Simulation summary

At the r2SCAN level, HfMo2Ga4 (space group I4/mmm) shows an atomic volume of 15.9 Å3/atom.

Experimentally, SiC (P63mc) has a volume of 10.34 Å³/atom (diffraction). At the r2SCAN+rVV10 level, 2H-SiC (space group P63mc) shows an atomic volume of 10.3 Å3/atom.

In the lab, NaInGe2O6 (C2/c) shows a volume of 12.54 Å³/atom (293 K, diffraction). At the r2SCAN level, clinopyroxene NaInGe2O6 shows an atomic volume of 12.6 Å3/atom.

According to r2SCAN, Na2CaGeO4 (space group P-42_1c) (non-spin-polarized) has an atomic volume of 12.5 Å3/atom.

At the r2SCAN+rVV10 level, CoBrCl (space group Pmm2) shows an atomic volume of 25.4 Å3/atom.

Experimentally, BaAgBi (P63/mmc) has a volume of 32.39 Å³/atom (diffraction). According to PBE, BaAgBi (space group P6_3/mmc) has an atomic volume of 34.1 Å3/atom.

According to r2SCAN+D3, LaBr2F (space group P6_3/mmc) has an atomic volume of 27.0 Å3/atom.

According to r2SCAN, NiTh2N3 (space group Immm) has an atomic volume of 14.2 Å3/atom.

According to r2SCAN, Ca5Pt3 (space group I4/mcm) has an atomic volume of 25.2 Å3/atom.

At the r2SCAN level, Na2SiTeO6 (space group R3) shows an atomic volume of 11.4 Å3/atom.

At the PBE level, ScSbTe (space group Cmcm) shows an atomic volume of 30.5 Å3/atom.

According to r2SCAN, ThCr2Si2-type SrCo2Si2 has an atomic volume of 16.5 Å3/atom.

Measurements on Te4O9 (R-3) find a volume of 13.97 Å³/atom (diffraction). According to r2SCAN+D4, Te4O9 (space group R-3) has an atomic volume of 14.1 Å3/atom.

At the r2SCAN level, Y2GaBr (space group P-3m1) shows an atomic volume of 27.6 Å3/atom.

At the r2SCAN level, Pd2CuAg5 (space group P4/mmm) shows an atomic volume of 15.9 Å3/atom.

When UNiGa5 (P4/mmm) is measured, the volume is 17.32 Å³/atom (diffraction). At the r2SCAN level, UNiGa5 (space group P4/mmm) shows an atomic volume of 17.3 Å3/atom.

According to r2SCAN, Ag11Sb (space group P-3m1) has an atomic volume of 18.0 Å3/atom.

According to r2SCAN+rVV10, Zr2PbP (space group R-3m) has an atomic volume of 21.8 Å3/atom.

As measured, Ga2I3 (P21/c) has a volume of 37.40 Å³/atom (diffraction). At the HSE06+D3 level, Ga2I3 (space group P2_1/c) shows an atomic volume of 36.1 Å3/atom.

Experiment gives NbSiAs (P4/nmm) a volume of 16.04 Å³/atom (diffraction). At the PBE level, NbSiAs (space group Cmcm) shows an atomic volume of 17.7 Å3/atom.

In the lab, LiSr4B3N6 (Im-3m) shows a volume of 14.80 Å³/atom (diffraction). According to r2SCAN, LiSr4B3N6 (space group Im-3m) has an atomic volume of 14.7 Å3/atom.

In experiments on NdCuO2 (R-3m), the volume is 16.99 Å³/atom (diffraction). At the r2SCAN level, NdCuO2 (space group P63/mmc) shows an atomic volume of 17.2 Å3/atom.

According to r2SCAN+rVV10, K2Pt3 (space group P-3m1) has an atomic volume of 34.9 Å3/atom.

At the r2SCAN+rVV10 level, Pb2Cd3Cl2F8 (space group I4/mmm) shows an atomic volume of 15.7 Å3/atom.